Simulation summary

* orthorhombic tridymite (SiO2) (C222_1): DFT-LDA volume per atom 13.5 A^3/atom; vs expt.: volume = 15.08 Å³/atom (diffraction)
* InGaSSe (R3m), sheet, 1 layer: PBE+D3(BJ) average electron effective mass 0.18 m_0
* rhombohedral SnGeSeTe (11-20) (R3m), 4.2 Å thick film: DFT-LDA ionization potential 4.86 eV
* tetragonal SrHfO3 (I4/mcm): GGA-PBE calculated band gap E_g 4.20 eV; vs expt.: SrHfO3 (cubic perovskite, Pm-3m): band gap = 6.1 eV
* tetragonal zirconium tantalum carbide ZrTaC2 (P4/mmm), Ti replacing Ta (Ti_Ta), (001)-oriented, in-plane biaxial strain of -1.6%, 1 of 8 sites doped: GGA-PBE substitutional energy -0.32 eV
* monoclinic BiSb3SeTe5 (010) (Cm), 4.3 Å thick film: r²SCAN+D3(BJ) ionization potential 5.21 eV
* monoclinic TiHfGeSi3 (C2): PET-OMat-S (machine-learned potential) bulk modulus K 127 GPa
* GeGaSbTe4, Sn substituting for Ge in a sheet, 1 in 4: GGA-PBEsol substitutional energy -0.34 eV
* monoclinic GeCSi14 (Pm): GGA-PBE alloy formation enthalpy from the Pm parent compounds CSi7 and GeSi7 20.28 meV atom⁻¹
* NbMoN2 (P-6m2): PET-OMAD-S (machine-learned potential) heat of formation -0.94 eV per atom
* trigonal K3Cl2Br (P-3m1): HSE06@PBE calculated max. energy gap near E_F 5.668 eV, calculated HOMO-LUMO gap 5.668 eV
* trigonal gallium aluminum antimonide GaAlSb2 (P3m1), neutral Ga-on-Sb antisite defect (Ga_Sb) (next to 3 Al and 1 Ga), periodic cell with 36 atoms: GGA-PBEsol average outward relaxation of the first-neighbor shell around the defect -0.159 angstrom, greatest distance moved by any host atom 0.209 angstrom